Relaxed structures from a DFT study of Ca on In's site in InN (P63mc)

They can include metastable forms and reference structures, such as a clean host or a free molecule. Learned potentials proposed many of the starting structures, and made any amorphous part.

A periodic cell (CaIn35N36, charge -1), relaxed in r2SCAN:
72
Lattice="10.6423 0 0 5.3212 9.2165 0 0 0 11.4437" pbc="T T T"
N 3.552 2.045 2.162
N 7.095 2.045 2.162
N 5.325 5.119 2.156
N 8.873 5.12 2.162
N 12.419 5.12 2.161
N 7.1 8.191 2.162
N 10.645 8.19 2.15
N 14.19 8.19 2.162
N 10.644 2.046 2.297
In 5.323 1.02 2.841
In 3.549 4.094 2.838
In 7.1 4.093 2.838
In 5.324 7.169 2.838
In 8.872 7.167 2.841
In 12.417 7.166 2.841
In 1.771 1.026 2.866
In 8.875 1.025 2.868
In 10.645 4.089 2.867
N 1.792 1.023 5.043
N 5.33 1.024 5.012
N 8.868 1.022 5.044
N 3.56 4.102 5.009
N 7.102 4.101 5.01
N 10.652 4.111 5.043
N 5.331 7.169 5.01
N 8.88 7.174 5.012
N 12.422 7.174 5.012
In 3.563 2.056 5.707
In 7.098 2.055 5.707
In 10.652 2.053 5.711
In 5.332 5.125 5.708
In 8.874 5.128 5.707
In 12.431 5.128 5.707
In 7.105 8.191 5.708
In 10.651 8.197 5.71
In 14.199 8.19 5.707
N 10.642 2.045 7.886
N 3.559 2.054 7.866
N 7.083 2.053 7.866
N 5.324 5.119 7.877
N 8.859 5.123 7.867
N 12.429 5.123 7.866
N 7.096 8.178 7.867
N 10.644 8.19 7.879
N 14.19 8.175 7.866
In 1.79 1.015 8.568
In 5.32 1.025 8.577
In 8.852 1.011 8.566
In 3.548 4.094 8.574
In 7.098 4.093 8.574
In 10.644 4.11 8.57
In 5.322 7.168 8.574
In 8.867 7.164 8.576
In 12.418 7.163 8.578
N 1.894 0.965 10.692
N 5.329 1.026 10.74
N 8.765 0.962 10.692
N 3.562 4.101 10.744
N 7.102 4.099 10.744
N 10.654 4.226 10.693
N 5.329 7.17 10.744
N 8.877 7.17 10.738
N 12.424 7.17 10.741
In 3.559 2.04 11.425
In 7.1 2.038 11.425
Ca 10.645 2.046 11.42
In 5.332 5.125 11.429
In 8.887 5.132 11.425
In 12.417 5.13 11.425
In 7.117 8.199 11.425
In 10.65 8.195 11.418
In 14.185 8.198 11.426

A periodic cell (CaIn35N36, charge +1), relaxed in r2SCAN with forces of up to 0.61 eV/Å left:
72
Lattice="10.6423 0 0 5.3212 9.2165 0 0 0 11.4437" pbc="T T T"
In 3.373 2.129 0.211
In 6.94 8.307 0.213
N 1.304 1.306 0.539
N 11.115 1.77 1.791
N 7.236 2.002 2.119
N 8.972 5.02 2.12
N 5.404 5.068 2.114
N 12.522 5.093 2.13
N 14.261 8.105 2.128
N 10.702 8.156 2.125
N 3.709 2.028 2.344
N 7.184 8.063 2.352
In 9.043 0.944 2.679
In 10.791 3.981 2.682
In 7.167 4.05 2.817
In 12.458 7.138 2.825
In 5.478 0.961 2.866
In 3.646 4.1 2.877
In 5.362 7.074 2.877
In 8.997 7.064 2.864
In 2.017 0.883 3.032
N 8.944 1.012 4.884
N 10.692 4.042 4.888
N 5.391 0.977 5.022
N 3.604 4.106 5.031
N 7.121 4.085 4.985
N 5.347 7.121 5.03
N 8.946 7.138 5.021
N 12.439 7.161 4.989
N 1.823 1 5.202
In 7.154 2.034 5.639
In 8.913 5.085 5.64
In 12.452 5.108 5.642
In 14.223 8.175 5.643
In 3.664 2.07 5.67
In 10.63 2.059 5.697
In 7.14 8.087 5.669
In 10.686 8.171 5.748
In 5.367 5.098 5.758
N 7.02 2.065 7.804
N 12.421 5.141 7.802
N 8.81 5.172 7.806
N 14.174 8.172 7.802
N 3.534 2.082 7.858
N 5.3 5.127 7.921
N 7.058 8.179 7.859
N 10.606 8.209 7.915
N 10.55 2.103 7.959
In 1.737 1.041 8.107
In 8.727 0.971 8.511
In 10.613 4.246 8.512
In 5.273 1.045 8.601
In 3.512 4.113 8.583
In 7.087 4.094 8.551
In 5.287 7.183 8.584
In 8.824 7.195 8.605
In 12.398 7.177 8.552
N 8.498 0.92 10.616
N 10.553 4.486 10.614
N 7.065 4.112 10.723
N 12.348 7.214 10.709
N 5.063 1.09 10.772
N 3.484 4.101 10.752
N 5.286 7.224 10.752
N 8.691 7.364 10.775
Ca 10.213 2.305 11.071
In 6.905 2.057 11.407
In 5.284 5.144 11.396
In 12.374 5.194 11.402
In 8.765 5.284 11.408
In 10.577 8.235 11.403
In 14.112 8.202 11.401

A periodic cell (CaIn35N36, charge +1, atomic moments summing to 1.3 μB), relaxed in r2SCAN with forces of up to 0.37 eV/Å left:
72
Lattice="10.6423 0 0 5.3212 9.2165 0 0 0 11.4437" pbc="T T T"
In 7.054 2.032 0.03
In 6.998 8.076 0.023
In 14.303 8.104 0.017
In 10.646 8.208 0.015
In 3.654 2.133 0.089
In 5.332 4.98 0.053
Ca 10.427 2.362 0.164
N 8.851 5.153 2.148
N 3.523 2.04 2.201
N 7.086 2.041 2.188
N 5.315 5.074 2.204
N 12.427 5.162 2.156
N 7.071 8.204 2.168
N 10.638 8.206 2.173
N 14.215 8.209 2.165
N 10.628 2.105 2.398
In 1.737 1.019 2.912
In 5.315 1.016 2.901
In 8.862 1.021 2.921
In 3.513 4.111 2.895
In 7.115 4.098 2.881
In 10.641 4.19 2.902
In 5.316 7.135 2.865
In 8.858 7.191 2.862
In 12.424 7.202 2.86
N 7.112 4.095 5.044
N 10.645 4.199 5.045
N 5.323 7.148 5.017
N 8.868 7.2 5.018
N 12.425 7.207 5.018
N 1.781 1.028 5.071
N 5.319 1.05 5.061
N 8.859 1.026 5.076
N 3.537 4.098 5.052
In 10.64 2.127 5.606
In 3.541 2.059 5.744
In 7.1 2.059 5.749
In 5.329 5.108 5.719
In 8.857 5.165 5.734
In 12.431 5.172 5.731
In 7.083 8.185 5.703
In 10.645 8.204 5.715
In 14.211 8.187 5.714
N 10.628 2.196 7.754
N 3.515 2.041 7.939
N 7.115 2.032 7.941
N 5.319 5.079 7.884
N 8.831 5.176 7.891
N 12.441 5.18 7.888
N 7.058 8.185 7.863
N 10.637 8.209 7.884
N 14.217 8.187 7.875
In 8.962 1.046 8.442
In 1.67 1.051 8.389
In 5.311 1.026 8.573
In 3.527 4.109 8.569
In 7.104 4.099 8.582
In 10.639 4.2 8.551
In 5.319 7.125 8.592
In 8.846 7.219 8.563
In 12.427 7.221 8.57
N 10.057 0.481 10.334
N 0.773 0.557 10.373
N 5.28 1.033 10.747
N 3.49 4.076 10.747
N 10.639 4.39 10.678
N 8.835 7.293 10.734
N 12.463 7.293 10.742
N 7.146 4.05 10.755
N 5.328 6.925 10.755
In 8.841 5.243 11.422
In 12.42 5.233 11.432

A periodic cell (CaIn35N36, atomic moments summing to 0.8 μB), relaxed in r2SCAN:
72
Lattice="10.6423 0 0 5.3212 9.2165 0 0 0 11.4437" pbc="T T T"
N 10.652 8.198 2.146
N 3.557 2.053 2.163
N 7.098 2.051 2.162
N 5.333 5.127 2.151
N 8.879 5.127 2.161
N 12.427 5.125 2.162
N 7.107 8.199 2.16
N 14.197 8.194 2.161
N 10.643 2.05 2.26
In 5.325 1.024 2.846
In 3.559 4.102 2.842
In 7.105 4.103 2.841
In 5.334 7.174 2.841
In 8.879 7.175 2.842
In 12.42 7.171 2.843
In 1.768 1.036 2.861
In 8.88 1.031 2.865
In 10.649 4.088 2.862
N 1.793 1.031 5.039
N 5.335 1.028 5.015
N 8.874 1.027 5.041
N 3.569 4.107 5.011
N 7.109 4.107 5.009
N 10.658 4.112 5.04
N 5.339 7.173 5.01
N 8.888 7.179 5.011
N 12.428 7.177 5.011
In 3.566 2.061 5.7
In 7.103 2.063 5.7
In 10.656 2.058 5.712
In 5.34 5.13 5.708
In 8.88 5.134 5.702
In 12.439 5.13 5.7
In 7.113 8.197 5.701
In 10.66 8.2 5.709
In 14.207 8.192 5.7
N 10.644 2.047 7.893
N 3.564 2.06 7.863
N 7.085 2.059 7.863
N 5.33 5.124 7.879
N 8.865 5.13 7.864
N 12.436 5.126 7.862
N 7.103 8.184 7.863
N 10.65 8.195 7.88
N 14.197 8.177 7.862
In 8.848 1.01 8.545
In 1.799 1.016 8.56
In 5.323 1.029 8.569
In 3.554 4.1 8.571
In 7.104 4.1 8.57
In 10.648 4.122 8.56
In 5.331 7.173 8.568
In 8.872 7.169 8.572
In 12.424 7.165 8.569
N 8.728 0.943 10.677
N 1.91 0.975 10.687
N 5.329 1.03 10.734
N 3.572 4.11 10.74
N 7.113 4.105 10.742
N 10.667 4.241 10.686
N 5.339 7.179 10.74
N 8.885 7.179 10.735
N 12.427 7.172 10.734
Ca 10.635 2.045 11.383
In 3.567 2.058 11.435
In 7.09 2.056 11.437
In 5.343 5.133 11.429
In 8.897 5.142 11.43
In 12.435 5.131 11.434
In 7.127 8.207 11.429
In 10.659 8.201 11.421
In 14.196 8.185 11.435

A periodic cell (CaIn69N70, atomic moments summing to 0.8 μB), relaxed in r2SCAN:
140
Lattice="10.6423 6.1444 -5.7219 3.5474 12.2887 5.7219 12.4161 -3.0722 5.7219" pbc="T T T"
N 8.858 5.115 -3.557
N 12.415 5.119 -3.56
N 10.635 8.192 -3.457
In 7.088 4.093 -2.864
In 10.639 4.103 -2.873
In 8.872 7.172 -2.855
In 12.402 7.175 -2.86
N 1.896 0.957 -0.741
N 7.098 4.097 -0.694
N 10.641 4.098 -0.701
N 14.179 4.094 -0.705
N 17.695 4.094 -0.7
N 8.856 7.162 -0.678
N 12.428 7.162 -0.682
N 15.964 7.17 -0.698
N 14.189 10.24 -0.697
N 10.644 10.255 -0.68
N 12.419 13.311 -0.697
In 3.568 2.032 -0.014
In 14.196 2.049 -0.017
In 7.115 2.05 -0.001
In 10.645 2.051 -0.014
In 5.322 5.12 -0.004
In 8.869 5.119 -0.001
In 12.413 5.12 -0.005
In 15.942 5.124 -0.005
In 19.484 5.105 -0.014
In 7.094 8.194 -0.001
In 10.644 8.193 -0.031
In 14.191 8.193 -0.006
In 17.74 8.19 -0.008
In 8.867 11.263 -0.004
In 12.419 11.265 -0.004
In 15.959 11.262 -0.005
In 14.191 14.34 -0.006
N 10.632 2.052 2.147
N 14.199 2.052 2.144
N 10.639 8.191 2.149
N 5.321 -1.027 2.16
N 3.55 2.046 2.165
N 7.098 2.047 2.17
N 17.731 2.046 2.163
N 1.773 5.125 2.166
N 5.319 5.121 2.168
N 8.867 5.118 2.169
N 12.412 5.115 2.166
N 15.955 5.118 2.165
N 19.5 5.115 2.163
N 7.09 8.194 2.169
N 14.188 8.194 2.166
N 17.737 8.192 2.163
N 21.283 8.194 2.162
N 8.861 11.265 2.166
N 12.416 11.264 2.167
N 15.961 11.264 2.165
N 19.506 11.265 2.166
N 10.635 14.331 2.166
N 14.189 14.338 2.165
N 17.735 14.334 2.166
In 8.866 7.169 2.85
In 12.41 7.167 2.844
In 15.963 7.166 2.848
In 19.514 7.163 2.846
In 10.636 10.239 2.845
In 21.283 10.237 2.848
In 12.413 13.315 2.85
In 19.512 13.315 2.848
In 17.732 16.388 2.847
In 5.319 1.022 2.851
In 8.873 1.018 2.856
In 12.415 1.05 2.856
In 15.957 1.02 2.859
In 3.541 4.092 2.851
In 7.092 4.094 2.857
In 10.639 4.091 2.861
In 14.184 4.09 2.861
In 17.73 4.094 2.856
In 5.318 7.169 2.857
In 23.056 7.156 2.864
In 7.087 10.243 2.862
In 14.189 10.241 2.856
In 17.734 10.239 2.854
In 8.858 13.312 2.863
In 15.96 13.312 2.855
N 10.498 -2.135 4.972
N 8.868 1.022 5.028
N 15.969 1.026 5.03
N 12.421 1.173 4.98
N 7.088 4.095 5.027
N 10.625 4.127 5.027
N 14.209 4.13 5.027
N 17.739 4.097 5.027
N 5.318 7.162 5.027
N 8.869 7.167 5.02
N 12.414 7.168 5.015
N 15.969 7.175 5.013
N 19.513 7.167 5.018
N 3.548 10.24 5.028
N 7.114 10.207 5.027
N 10.642 10.237 5.015
N 14.194 10.242 5.027
N 17.735 10.244 5.024
N 21.279 10.233 5.017
N 8.91 13.312 5.027
N 12.428 13.314 5.014
N 15.967 13.308 5.025
N 19.515 13.314 5.014
N 23.037 13.277 5.023
Ca 12.405 -1.028 5.67
In 10.647 2.073 5.707
In 14.193 2.073 5.711
In 8.855 5.127 5.718
In 12.416 5.119 5.71
In 15.976 5.134 5.721
In 7.095 8.179 5.718
In 10.641 8.192 5.708
In 14.191 8.187 5.7
In 17.741 8.192 5.707
In 23.052 11.244 5.719
In 5.348 11.26 5.705
In 8.867 11.265 5.709
In 12.412 11.268 5.7
In 15.964 11.265 5.734
In 19.514 11.269 5.705
In 21.288 14.339 5.713
In 24.809 14.318 5.711
N 12.413 5.122 7.883
N 15.963 5.125 7.891
N 10.644 8.193 7.88
N 14.188 8.178 7.862
N 17.734 8.183 7.866
N 12.403 11.269 7.862
N 15.959 11.263 7.908
N 19.518 11.271 7.864
In 14.187 4.097 8.575
In 12.416 7.17 8.578
In 15.962 7.176 8.58
In 10.642 10.242 8.577
In 14.161 10.225 8.569
In 17.758 10.228 8.581

A periodic cell (CaIn69N70, charge -1), relaxed in r2SCAN:
140
Lattice="10.6423 6.1444 -5.7219 3.5474 12.2887 5.7219 12.4161 -3.0722 5.7219" pbc="T T T"
N 8.863 5.114 -3.557
N 12.417 5.116 -3.558
N 10.641 8.191 -3.429
In 7.094 4.094 -2.866
In 10.641 4.1 -2.875
In 8.868 7.169 -2.858
In 12.412 7.169 -2.856
N 1.9 0.954 -0.741
N 7.096 4.095 -0.695
N 10.64 4.098 -0.703
N 14.18 4.095 -0.703
N 17.702 4.094 -0.701
N 8.856 7.161 -0.678
N 12.429 7.159 -0.676
N 15.964 7.169 -0.696
N 14.187 10.238 -0.699
N 10.642 10.255 -0.676
N 12.418 13.312 -0.695
In 3.568 2.034 -0.012
In 7.115 2.049 -0.002
In 14.196 2.049 -0.014
In 10.649 2.051 -0.014
In 5.321 5.12 -0.007
In 8.868 5.118 -0.001
In 12.413 5.115 -0.002
In 15.947 5.121 -0.006
In 19.493 5.105 -0.015
In 7.092 8.192 -0.002
In 10.642 8.192 -0.032
In 14.192 8.193 -0.003
In 17.74 8.19 -0.009
In 8.863 11.264 -0.002
In 12.419 11.266 -0.002
In 15.958 11.261 -0.009
In 14.19 14.34 -0.008
N 10.633 2.054 2.148
N 14.202 2.056 2.148
N 5.317 -1.024 2.158
N 3.553 2.047 2.167
N 7.097 2.049 2.168
N 17.738 2.049 2.164
N 1.775 5.126 2.168
N 5.321 5.121 2.165
N 8.865 5.119 2.168
N 12.414 5.114 2.169
N 15.961 5.123 2.163
N 19.502 5.119 2.164
N 7.092 8.191 2.168
N 10.641 8.192 2.151
N 14.191 8.195 2.169
N 17.737 8.196 2.163
N 21.282 8.197 2.164
N 8.863 11.266 2.169
N 12.419 11.265 2.169
N 15.962 11.264 2.161
N 19.507 11.267 2.165
N 10.644 14.333 2.164
N 14.193 14.335 2.163
N 17.736 14.333 2.164
In 3.543 4.094 2.848
In 8.87 7.169 2.848
In 12.412 7.168 2.844
In 19.513 7.165 2.846
In 10.64 10.237 2.844
In 17.734 16.385 2.85
In 5.321 1.022 2.853
In 8.872 1.02 2.855
In 12.418 1.047 2.857
In 15.963 1.024 2.855
In 7.093 4.095 2.856
In 10.638 4.093 2.86
In 14.191 4.096 2.861
In 17.734 4.097 2.855
In 5.319 7.168 2.856
In 15.965 7.169 2.852
In 23.057 7.165 2.866
In 7.09 10.239 2.86
In 14.192 10.242 2.86
In 17.735 10.242 2.856
In 21.283 10.239 2.85
In 8.869 13.314 2.86
In 12.418 13.314 2.853
In 15.964 13.31 2.857
In 19.514 13.315 2.852
N 10.518 -2.121 4.979
N 8.868 1.024 5.027
N 15.967 1.025 5.027
N 12.42 1.166 4.981
N 7.09 4.096 5.027
N 10.627 4.123 5.026
N 14.208 4.129 5.028
N 17.737 4.097 5.027
N 5.319 7.163 5.027
N 8.871 7.169 5.02
N 12.415 7.171 5.014
N 15.97 7.178 5.018
N 19.512 7.164 5.019
N 3.548 10.239 5.027
N 7.111 10.212 5.026
N 10.644 10.237 5.014
N 14.196 10.243 5.028
N 17.737 10.246 5.025
N 21.28 10.232 5.019
N 8.907 13.311 5.027
N 12.429 13.313 5.018
N 15.969 13.309 5.026
N 19.513 13.314 5.017
N 23.039 13.282 5.022
Ca 12.417 -1.025 5.692
In 10.649 2.067 5.708
In 14.188 2.072 5.71
In 8.86 5.128 5.716
In 12.415 5.122 5.709
In 15.974 5.137 5.72
In 7.097 8.181 5.715
In 10.644 8.193 5.71
In 14.19 8.19 5.705
In 17.743 8.196 5.708
In 23.052 11.25 5.716
In 5.341 11.259 5.708
In 8.87 11.262 5.708
In 12.414 11.265 5.705
In 15.966 11.265 5.737
In 19.516 11.269 5.707
In 21.285 14.337 5.713
In 24.81 14.328 5.708
N 12.414 5.118 7.881
N 15.964 5.122 7.891
N 10.644 8.193 7.881
N 14.187 8.178 7.867
N 17.737 8.181 7.87
N 12.402 11.269 7.867
N 15.963 11.264 7.909
N 19.524 11.271 7.869
In 14.188 4.097 8.576
In 12.415 7.165 8.576
In 15.962 7.174 8.578
In 10.638 10.242 8.575
In 14.167 10.227 8.576
In 17.759 10.23 8.579

A periodic cell (CaIn35N36, charge -1), relaxed in HSE06:
72
Lattice="10.6423 0 0 5.3212 9.2165 0 0 0 11.4437" pbc="T T T"
N 3.552 2.045 2.162
N 7.095 2.045 2.162
N 5.325 5.119 2.156
N 8.873 5.12 2.162
N 12.419 5.12 2.161
N 7.1 8.191 2.162
N 10.645 8.19 2.15
N 14.19 8.19 2.162
N 10.644 2.046 2.297
In 5.323 1.02 2.841
In 3.549 4.094 2.838
In 7.1 4.093 2.838
In 5.324 7.169 2.838
In 8.872 7.167 2.841
In 12.417 7.166 2.841
In 1.771 1.026 2.866
In 8.875 1.025 2.868
In 10.645 4.089 2.867
N 1.792 1.023 5.043
N 5.33 1.024 5.012
N 8.868 1.022 5.044
N 3.56 4.102 5.009
N 7.102 4.101 5.01
N 10.652 4.111 5.043
N 5.331 7.169 5.01
N 8.88 7.174 5.012
N 12.422 7.174 5.012
In 3.563 2.056 5.707
In 7.098 2.055 5.707
In 10.652 2.053 5.711
In 5.332 5.125 5.708
In 8.874 5.128 5.707
In 12.431 5.128 5.707
In 7.105 8.191 5.708
In 10.651 8.197 5.71
In 14.199 8.19 5.707
N 10.642 2.045 7.886
N 3.559 2.054 7.866
N 7.083 2.053 7.866
N 5.324 5.119 7.877
N 8.859 5.123 7.867
N 12.429 5.123 7.866
N 7.096 8.178 7.867
N 10.644 8.19 7.879
N 14.19 8.175 7.866
In 1.79 1.015 8.568
In 5.32 1.025 8.577
In 8.852 1.011 8.566
In 3.548 4.094 8.574
In 7.098 4.093 8.574
In 10.644 4.11 8.57
In 5.322 7.168 8.574
In 8.867 7.164 8.576
In 12.418 7.163 8.578
N 1.894 0.965 10.692
N 5.329 1.026 10.74
N 8.765 0.962 10.692
N 3.562 4.101 10.744
N 7.102 4.099 10.744
N 10.654 4.226 10.693
N 5.329 7.17 10.744
N 8.877 7.17 10.738
N 12.424 7.17 10.741
In 3.559 2.04 11.425
In 7.1 2.038 11.425
Ca 10.645 2.046 11.42
In 5.332 5.125 11.429
In 8.887 5.132 11.425
In 12.417 5.13 11.425
In 7.117 8.199 11.425
In 10.65 8.195 11.418
In 14.185 8.198 11.426

A periodic cell (CaIn35N36, net moment 1 μB), relaxed in HSE06 with forces of up to 0.13 eV/Å left:
72
Lattice="10.6423 0 0 5.3212 9.2165 0 0 0 11.4437" pbc="T T T"
In 7.043 2.093 0.026
In 14.2 8.12 0.024
N 3.552 2.048 2.163
N 7.098 2.048 2.178
N 10.634 2.039 2.235
N 5.329 5.121 2.156
N 8.879 5.121 2.165
N 12.421 5.117 2.163
N 7.104 8.194 2.166
N 10.65 8.192 2.151
N 14.195 8.19 2.176
In 3.555 4.097 2.845
In 8.876 7.169 2.848
In 1.761 1.033 2.86
In 5.317 1.018 2.852
In 8.883 1.028 2.886
In 7.104 4.106 2.851
In 10.647 4.074 2.861
In 5.336 7.166 2.85
In 12.413 7.161 2.851
N 1.788 1.026 5.04
N 5.329 1.023 5.018
N 3.565 4.103 5.013
N 7.104 4.104 5.018
N 10.654 4.102 5.04
N 5.335 7.168 5.017
N 8.884 7.174 5.016
N 12.422 7.171 5.017
N 8.871 1.022 5.059
In 3.56 2.057 5.7
In 7.093 2.059 5.698
In 10.656 2.054 5.716
In 5.333 5.124 5.714
In 8.879 5.128 5.704
In 12.432 5.123 5.7
In 7.109 8.194 5.703
In 10.653 8.195 5.712
In 14.2 8.181 5.699
N 10.646 2.044 7.914
N 3.559 2.056 7.864
N 7.078 2.057 7.869
N 5.327 5.118 7.885
N 8.865 5.123 7.867
N 12.434 5.118 7.864
N 7.101 8.18 7.866
N 10.648 8.19 7.884
N 14.193 8.166 7.868
In 8.848 1.007 8.477
In 1.808 1.007 8.566
In 5.315 1.023 8.562
In 3.553 4.095 8.573
In 7.104 4.101 8.569
In 10.648 4.126 8.568
In 5.334 7.166 8.567
In 8.87 7.164 8.572
In 12.416 7.154 8.564
N 8.651 0.897 10.653
N 1.892 0.975 10.698
N 5.338 1.021 10.734
N 3.568 4.105 10.745
N 7.115 4.109 10.743
N 10.66 4.213 10.698
N 5.345 7.178 10.742
N 8.882 7.173 10.736
N 12.424 7.176 10.735
Ca 10.609 2.024 11.366
In 3.555 2.053 11.437
In 5.337 5.129 11.434
In 8.9 5.143 11.437
In 12.423 5.117 11.436
In 7.133 8.202 11.438
In 10.645 8.19 11.427

A periodic cell (CaIn35N36, charge +1, net moment 2 μB), relaxed in HSE06 with forces of up to 0.55 eV/Å left:
72
Lattice="10.6423 0 0 5.3212 9.2165 0 0 0 11.4437" pbc="T T T"
In 7.058 2.043 0.038
In 5.331 5.007 0.043
In 6.995 8.079 0.019
In 14.305 8.118 0.014
In 10.646 8.206 0.018
In 3.71 2.166 0.11
Ca 10.432 2.352 0.158
N 8.849 5.149 2.148
N 3.522 2.044 2.2
N 7.077 2.046 2.193
N 5.312 5.08 2.198
N 12.423 5.157 2.158
N 7.07 8.203 2.164
N 10.636 8.209 2.176
N 14.21 8.209 2.163
N 10.625 2.104 2.384
In 1.729 1.022 2.9
In 5.314 1.015 2.912
In 8.863 1.027 2.91
In 3.513 4.117 2.903
In 7.109 4.101 2.889
In 10.637 4.179 2.905
In 5.313 7.142 2.87
In 8.857 7.189 2.862
In 12.421 7.199 2.861
N 7.106 4.097 5.05
N 10.643 4.198 5.045
N 5.319 7.151 5.02
N 8.871 7.198 5.018
N 12.419 7.204 5.019
N 1.784 1.025 5.059
N 5.317 1.047 5.066
N 8.854 1.024 5.064
N 3.537 4.1 5.056
In 10.637 2.124 5.591
In 3.539 2.059 5.741
In 7.1 2.058 5.747
In 5.325 5.112 5.727
In 8.855 5.163 5.736
In 12.427 5.169 5.736
In 7.084 8.183 5.699
In 10.643 8.204 5.726
In 14.203 8.189 5.714
N 10.634 2.186 7.742
N 3.514 2.037 7.938
N 7.122 2.029 7.939
N 5.319 5.078 7.891
N 8.83 5.17 7.892
N 12.44 5.174 7.891
N 7.061 8.178 7.856
N 10.637 8.207 7.896
N 14.213 8.182 7.873
In 1.669 1.04 8.381
In 8.972 1.04 8.432
In 10.637 4.191 8.547
In 5.315 1.027 8.57
In 3.528 4.104 8.569
In 7.105 4.095 8.586
In 5.318 7.127 8.589
In 8.845 7.211 8.569
In 12.427 7.214 8.576
N 10.072 0.488 10.329
N 0.783 0.562 10.371
N 10.638 4.372 10.672
N 8.832 7.29 10.742
N 5.286 1.034 10.75
N 3.488 4.079 10.751
N 7.139 4.058 10.761
N 5.324 6.945 10.752
N 12.467 7.292 10.75
In 8.852 5.236 11.419
In 12.406 5.228 11.432

A periodic cell (CaIn35N36, charge +1), relaxed in HSE06 with forces of up to 0.27 eV/Å left:
72
Lattice="10.6423 0 0 5.3212 9.2165 0 0 0 11.4437" pbc="T T T"
In 7.132 2.027 0.026
In 5.338 5.011 0.041
In 6.985 8.084 0.016
In 14.297 8.122 0.019
In 10.643 8.216 0.015
In 3.78 2.188 0.131
Ca 10.497 2.352 0.157
N 8.845 5.151 2.149
N 3.521 2.044 2.203
N 7.072 2.048 2.194
N 5.304 5.081 2.197
N 12.417 5.159 2.158
N 7.063 8.204 2.163
N 10.63 8.211 2.173
N 14.206 8.209 2.169
N 10.625 2.106 2.393
In 1.729 1.019 2.901
In 5.318 1.014 2.916
In 8.858 1.03 2.908
In 3.508 4.123 2.907
In 7.103 4.103 2.881
In 10.631 4.184 2.907
In 5.309 7.141 2.873
In 8.852 7.191 2.857
In 12.414 7.2 2.858
N 7.101 4.098 5.044
N 10.639 4.194 5.047
N 5.316 7.149 5.023
N 8.866 7.196 5.015
N 12.414 7.201 5.018
N 1.782 1.024 5.059
N 5.315 1.045 5.069
N 8.852 1.025 5.064
N 3.534 4.098 5.058
In 10.637 2.12 5.596
In 3.536 2.055 5.744
In 7.099 2.06 5.743
In 5.322 5.11 5.73
In 8.85 5.162 5.734
In 12.423 5.168 5.736
In 7.081 8.182 5.701
In 10.638 8.201 5.726
In 14.197 8.188 5.709
N 10.635 2.183 7.744
N 3.512 2.031 7.939
N 7.12 2.03 7.934
N 5.316 5.075 7.893
N 8.83 5.169 7.891
N 12.44 5.172 7.892
N 7.058 8.175 7.857
N 10.634 8.205 7.896
N 14.206 8.181 7.867
In 1.666 1.037 8.397
In 8.968 1.041 8.428
In 10.636 4.19 8.547
In 5.317 1.027 8.569
In 3.525 4.096 8.568
In 7.104 4.093 8.59
In 5.31 7.127 8.585
In 8.843 7.21 8.57
In 12.424 7.212 8.575
N 10.058 0.461 10.307
N 0.762 0.565 10.375
N 5.319 1.041 10.748
N 10.642 4.384 10.672
N 5.314 6.945 10.747
N 8.827 7.296 10.742
N 12.463 7.297 10.748
N 3.487 4.075 10.751
N 7.14 4.061 10.762
In 8.851 5.238 11.419
In 12.412 5.235 11.434

A periodic cell (CaIn35N36, charge -1), relaxed in DD-RSH-CAM:
72
Lattice="10.6423 0 0 5.3212 9.2165 0 0 0 11.4437" pbc="T T T"
N 10.644 8.19 2.149
N 3.549 2.045 2.16
N 7.098 2.044 2.16
N 5.324 5.119 2.155
N 8.873 5.118 2.162
N 12.418 5.118 2.161
N 7.099 8.193 2.161
N 14.191 8.191 2.16
N 10.643 2.046 2.29
In 5.323 1.022 2.839
In 3.548 4.093 2.838
In 7.1 4.093 2.839
In 5.324 7.17 2.839
In 8.87 7.167 2.841
In 12.418 7.166 2.839
In 1.768 1.028 2.87
In 8.878 1.026 2.87
In 10.645 4.085 2.87
N 1.795 1.022 5.046
N 5.33 1.023 5.01
N 8.866 1.021 5.046
N 3.561 4.102 5.011
N 7.101 4.101 5.011
N 10.652 4.113 5.046
N 5.33 7.169 5.011
N 8.88 7.174 5.012
N 12.421 7.174 5.01
In 3.563 2.055 5.707
In 7.097 2.054 5.708
In 10.651 2.052 5.705
In 5.331 5.125 5.71
In 8.873 5.128 5.709
In 12.431 5.129 5.708
In 7.105 8.191 5.709
In 10.651 8.197 5.711
In 14.197 8.189 5.707
N 10.643 2.045 7.886
N 3.562 2.054 7.866
N 7.083 2.053 7.866
N 5.324 5.119 7.88
N 8.858 5.124 7.869
N 12.432 5.124 7.867
N 7.096 8.176 7.868
N 10.644 8.19 7.881
N 14.192 8.174 7.866
In 1.793 1.013 8.568
In 5.322 1.024 8.58
In 8.851 1.011 8.565
In 3.549 4.094 8.576
In 7.098 4.093 8.576
In 10.645 4.113 8.569
In 5.323 7.168 8.575
In 8.868 7.165 8.581
In 12.42 7.164 8.58
N 1.884 0.97 10.691
N 5.328 1.028 10.743
N 8.775 0.968 10.691
N 3.558 4.1 10.747
N 7.105 4.098 10.747
N 10.653 4.217 10.692
N 5.329 7.173 10.747
N 8.876 7.17 10.742
N 12.425 7.169 10.743
In 3.555 2.036 11.42
In 7.102 2.034 11.421
Ca 10.645 2.048 11.416
In 5.332 5.125 11.426
In 8.892 5.132 11.422
In 12.411 5.13 11.421
In 7.119 8.204 11.421
In 10.65 8.195 11.414
In 14.182 8.203 11.421
